Calculations on an IrSbS(100) slab in Pmn21 (t_film = 5.8 Å) with LAK yield a workfunction of 4.74 eV.
Calculations on a B4 MgSe(10-10) slab (t_film = 11.0 Å) with PBE+D3(BJ) yield an IP of 6.23 eV.
With DFT (PBE), we obtain for the neutral point defect V_Ti in ordered Hf0.5Ti0.5N in P4/mmm (periodic cell with 32 atoms) an electronic density of states near the Fermi level (within about 0.4 eV) of 0.405 states/eV per atom.
Calculations on the neutral point defect V_Ta in TaGe2 in P3212 (supercell size: 27 atoms, chemical potential limit: Ta-rich) with PET-MAD-S 1.6 (machine-learned potential) yield an energy of formation of 2.23 eV.
Calculations on a two-dimensional structure of NbWTe3Se with MACE-MPA-0 (machine-learned potential) yield an alloy formation energy referenced to the corresponding NbWSe4 and NbWTe4 sheets of 12.26 meV atom⁻¹.
With DFT (PBEsol), we obtain for Li3Mg3Hg2 in P-6m2 a cell parameter a of 6.044 Å and a c lattice constant of 4.813 Å.
Calculations on the neutral point defect V_Si (next to 1 Ni and 5 Pt) in NiPt3Si4 in I4mm (32-atom simulation cell, with respect to the elemental phases) with r2SCAN meta-GGA (remark: doubtful: it includes the strain energy of another functional's geometry) yield an energy of formation of 0.80 eV.
With DFT (PBEsol), we obtain for P substituting for C (next to 3 Ta and 3 Ti) in TiTaNbC3 in P3m1 (3.7% P) a cell parameter a of 3.130 Å, a c lattice constant of 7.655 Å, a ⟨dNN⟩ (dopant site, 6-fold coordination) of 2.367 Å and a change in average atomic volume of 1.653 %.
Calculations on a Si3Ge2Sn(11-20) slab in P3m1 (H-capped slab of thickness 8.1 Å) with RPBE yield an IP of 4.52 eV.
Calculations on the neutral point defect V_Al in AlB2N3 in Cmc21 (48-atom simulation cell, with respect to the elemental phases) with DFT-LDA (remark: doubtful: it includes the strain energy of another functional's geometry) yield an energy of formation of 6.77 eV.
Calculations on YNi2B2C in I4/mmm with RPBE (remark: doubtful: it includes the strain energy of another functional's geometry) yield a formation energy from the elements of -0.53 eV/atom.
In the lab, BaZrO3 (perovskite, Pm-3m) shows a band gap of 5.0 eV (powder, optical spectroscopy). With DFT (PBE), we obtain for BaZrO3 in I4/mcm a calculated widest band gap in the vicinity of the Fermi level of 3.123 eV and a calculated energy gap between occupied and unoccupied states of 3.123 eV.
Calculations on the (11-20) surface of HfTaN2 in P-6m2 (7.5 Å film) with CHGNet 0.3.0 (machine-learned potential) yield a γ_surf of 1.09 J/m².
Calculations on Pt10In2AsP in Pmmm with DFT-LDA yield a cell parameter a of 3.960 Å, a lattice constant b of 6.986 Å and a c lattice constant of 7.919 Å.
With DFT (PBEsol), we obtain for the point defect Cl_Br (13-fold site) in Pb2CO3Br2 in P4/mbm (1 out of 8) a ΔE_sub of -0.18 eV.
With r2SCAN meta-GGA, we obtain for a SnGeSi4(010) slab in Imm2 (H-capped slab of thickness 8.1 Å) an IP of 4.65 eV.